Simulation summary

Formula; Symmetry; Functional; Result; experimental value
ordered Cs2Hg1.5Zn1.5GeSe6; C2; DFT-HSE06; calculated smallest direct gap 1.71 eV; -
AgBa3LaMn2O9; P321; DFT-r2SCAN; calculated smallest direct gap 1.83 eV; -
AsMgPSn; I212121; HSEsol; "calculated smallest direct gap 1.71 eV; calculated band gap with SOC 1.66 eV; calculated density 4.02 g cm⁻³; energy relative to competing phases 10 meV atom⁻¹"; -
ordered W0.5Mo0.5Te2; P-6m2; HSE06+D3; "calculated smallest direct gap 1.33 eV; calculated band gap with SOC 0.72 eV; calculated density 9.52 g cm⁻³; energy relative to competing phases 2 meV atom⁻¹"; -
Be5F12LiNO; P1; DFT-HSE06; calculated smallest direct gap 4.64 eV; -
O3Sb2; Fd-3m; DFT-r2SCAN; calculated smallest direct gap 3.86 eV; O3Sb2 (orthorhombic, Pccn): optical gap 3.3 eV
CrCuFKO4; Pna21; DFT-HSE06; calculated smallest direct gap 3.02 eV; -
NiCr2O7 (nickel chromium oxide); P21/c; r²SCAN+U; calculated smallest direct gap 2.26 eV; -
PaNbO5; Pbcm; DFT-HSE06; calculated smallest direct gap 4.17 eV; -
PtCrNbO6 (platinum chromium niobium oxide); P312; DFT-HSE06; calculated smallest direct gap 2.68 eV; -
Br3Cl3INb3Te; P3m1; r²SCAN+rVV10; calculated smallest direct gap 0.91 eV; -
ordered Mg0.5Hg0.5As2; F222; DFT-HSE06; calculated smallest direct gap 1.57 eV; -
tetragonal InTe2Tl; -; DFT-HSE06; calculated smallest direct gap 1.08 eV; -
GeSe2; P21/c; r²SCAN+rVV10; calculated smallest direct gap 1.86 eV; -
MgBe2S3 (magnesium beryllium sulfide); P-4m2; DFT-HSE06; "calculated smallest direct gap 4.06 eV; calculated density 2.28 g cm⁻³; energy relative to competing phases 74 meV atom⁻¹"; -
Mo2O5Cl2; Cmc21; DFT-HSE06; "calculated smallest direct gap 3.15 eV; calculated band gap with SOC 3.14 eV"; -
CuCrS2 (copper chromium sulfide); P21/m; DFT-HSE06; calculated smallest direct gap 1.82 eV; CuCrS2 (R3m): smallest direct gap 1.21 eV (nanostructure, UV-vis-NIR absorption)
Ca3Mg2Cu2Sb4 (calcium magnesium copper antimonide); P-3m1; DFT-HSE06; calculated smallest direct gap 1.61 eV; -
olivine-type GeMn2Te4; -; DFT-HSE06; calculated smallest direct gap 0.39 eV; -
AlSe3Si; P-31m; DFT-HSE06; calculated smallest direct gap 2.98 eV; -
SeSiTe; C2/m; DFT-HSE06; "calculated smallest direct gap 1.75 eV; calculated band gap with SOC 1.52 eV"; -
Ba2InSbSe5; Cmc21; DFT-HSE06; calculated smallest direct gap 2.03 eV; -
cubic HfMo2O8; P213; DFT-HSE06; calculated smallest direct gap 5.10 eV; -
Li4PbTe3 (lithium lead telluride); R-3m; DFT-HSE06; calculated smallest direct gap 2.36 eV; -
RbHg2GaO4; P42/n; r²SCANh; "calculated smallest direct gap 3.28 eV; calculated density 5.62 g cm⁻³; energy relative to competing phases 167 meV atom⁻¹"; -
Au3Pt9Sb16Y3Zr9; R3m; DFT-HSE06; calculated smallest direct gap 0.57 eV; -
FMgMn5O7; R3m; r²SCAN+U; calculated smallest direct gap 1.14 eV; -
ordered AlSb0.5P0.5; I-42d; HSE06+D3; "calculated smallest direct gap 1.74 eV; calculated band gap with SOC 1.64 eV; calculated density 3.64 g cm⁻³; energy relative to competing phases 32 meV atom⁻¹"; -
NaSbTe2; Fd-3m; DFT-HSE06; "calculated smallest direct gap 1.55 eV; calculated band gap with SOC 1.19 eV"; NaSbTe2 (alloy, Fm-3m): band gap 0.47 eV
ordered Ge0.875Si0.125; P-43m; DFT-HSE06; calculated smallest direct gap 1.14 eV; -
MgOs2O6 (magnesium osmium oxide); P42/mnm; DFT-HSE06; calculated smallest direct gap 1.54 eV; -
ClKS2Sn; Pnma; DFT-r2SCAN; "calculated smallest direct gap 2.24 eV; calculated band gap with SOC 1.82 eV"; -